Computed values

crystal, space group, system, functional, volume [Å³ per atom], experiment
WSeBr, "F-43m, #216", -, DFT-r2SCAN, 22.4, -
Cs2Pt, Pnma, -, r²SCAN+rVV10, 37.7, -
ZrI2Br, "C2/m, #12", -, DFT-HSE06, 39.9, -
Li7ONTe, "Ima2, #46", -, DFT-r2SCAN, 12.4, -
Pb4Hg3Br10, "I422, #97", -, r²SCAN+rVV10, 31.7, -
Sc3MgH6, P-3m1, -, DFT-r2SCAN, 10.5, -
Ti5Sn3Si, "P6_3/mcm, #193", -, DFT-r2SCAN, 17.9, -
HfSnO4, P-4m2, -, DFT-HSE06, 11.3, -
SiPNCl6, "P-1, #2", -, r²SCAN+D4, 24.8, -
Fe2Co4GaSi, "R-3m, #166", -, DFT-r2SCAN, 11.2, -
Zr3Be5Zn, Cm, -, DFT-r2SCAN, 14.2, -
γ-Nb4N3, "I4/mmm, #139", -, DFT-r2SCAN, 11.9, -
Li2TiVO5, "P4/nmm, #129", -, r²SCAN+U, 11.1, -
Cr2Be3B, "P6_3/mmc, #194", non-spin-polarized, DFT-r2SCAN, 8.1, -
BaPa2O6, P-62m, -, DFT-r2SCAN, 13.5, -
CsSc(SeO3)2, R-3m, -, DFT-PBE, 19.0, "CsSc(SeO3)2 (Pnma): volume 17.12 Å³/atom (298 K, diffraction)"
Cs3AgTe2, "R-3m, #166", -, r²SCAN+rVV10, 48.6, -
Rb3SiTe4, "Cmcm, #63", -, r²SCAN+rVV10, 42.4, -
Cs4BSe2I3, "P4/mmm, #123", -, DFT-r2SCAN, 45.6, -
rubidium fluoroborate (RbBF4), "Pnma, #62", -, DFT-r2SCAN, 15.1, volume 15.61 Å³/atom (diffraction)
Lu2Sc3Pd5Bi5, "I-4m2, #119", -, r²SCAN+rVV10, 22.8, -
LiRhAs, "P6_3/mmc, #194", -, DFT-r2SCAN, 14.1, -
vanadium(III) nitride (VN), "R-3m, #166", -, DFT-PBE, 8.6, "VN (Fm-3m): volume 8.82 Å³/atom (293 K, diffraction)"
Sc2ZrC2Cl2, "R-3m, #166", -, r²SCAN+rVV10, 16.4, -
CsPb, "C2/c, #15", -, DFT-r2SCAN, 51.3, -
rhodonite (CaMn4Si5O15), -, -, r²SCAN+U, 11.8, volume 11.68 Å³/atom (diffraction)
NbMoSi4, "P6_422, #181", -, DFT-r2SCAN, 13.9, -
Rb2Eu(CO3)2, R-3m, -, DFT-r2SCAN, 15.8, -
Cs2Cu3Se3, "P4/nmm, #129", -, DFT-r2SCAN, 25.5, -
Cr2HF7, "I4_1md, #109", -, r²SCAN+U, 13.2, -
ZrRuGe, "Ima2, #46", -, DFT-PBE, 16.7, -
SrCu3O4, "P4/mmm, #123", -, DFT-r2SCAN, 13.3, -